First-principles data

tetragonal Hf2CrIn [P4/mmm], +2.4% uniaxial strain along [100] by DFT (PBEsol) -> DOS within ~0.2 eV of EF 0.704 states/eV per atom, Fermi-surface average of vF 3.210 10⁵ m/s, strain energy 3.942 meV atom⁻¹, stress along the uniaxial loading direction (positive for tension) 2.782 GPa
orthorhombic TiCu3 [Pmmn], -3% uniaxial strain along [010], other dimensions held by r2SCAN meta-GGA -> frequency of the lowest Γ-point optical mode (negative values denote imaginary frequencies) 117.3 cm-1
hexagonal InPd [P63/mmc] by MACE-MPA-0 (machine-learned potential) -> frequency of the lowest Γ-point optical mode (negative values denote imaginary frequencies) 105.1 cm-1
rhombohedral ScInN2 [R-3m] by optB86b-vdW (remark: without LO-TO splitting) -> ω_max(Γ) 576 cm-1
B2 iron monosilicide by vdW-DF2 -> mean atomic volume 11.1 Å³ per atom
tetragonal BaPbCl4 [P4/mmm] by SevenNet-0 (machine-learned potential) (remark: without LO-TO splitting) -> ω_max(Γ) 177 cm-1
monoclinic Ag2SiS3 [Cc], -1% uniaxial strain along [010] by r²SCAN+D3(BJ)-ATM -> mean electronic dielectric constant ε∞ 6.247, long-wavelength refractive index n∞ averaged over polarisation directions 2.499
orthorhombic BaLaAuS2Se [Cmcm] by HSE06 hybrid DFT -> calculated smallest direct gap 2.457 eV
tetragonal MgWRh2 [P4/mmm] by r2SCAN meta-GGA -> mean atomic volume 14.7 Å³ per atom
rhombohedral ThOHF [R-3m] by HSE06+D3(BJ) -> frequency of the lowest Γ-point optical mode (negative values denote imaginary frequencies) 71.67 cm-1
rock-salt silver chloride [Fm-3m], +1.6% uniaxial strain along [111] by r2SCAN meta-GGA -> mean atomic volume 21.3 Å³ per atom; vs measured: unstrained AgCl (Fm-3m): volume = 21.33 Å³/atom (diffraction)
triclinic Zn6Se2Te3S [P1] by DFT (PBEsol) -> aggregate compressional wave velocity VP 4.147 km/s, S-wave velocity of the polycrystalline material 2.218 km/s, Debye temperature from elastic constants 254.2 K
CsNa2SbSe2S2 [Fmm2] by PET-OMat-S (machine-learned potential) -> bulk modulus K 16 GPa
orthorhombic iridium monoboride [Pnma] by HISS -> DOS within ~0.2 eV of EF 0.064 states/eV per atom
trigonal Mg2HgSSe2 [P3m1] by HSE06 hybrid DFT -> mean atomic volume 26.1 Å³ per atom
orthorhombic Ga3AlP3As [Amm2] by r²SCAN+D3(BJ) -> calculated smallest direct gap 1.787 eV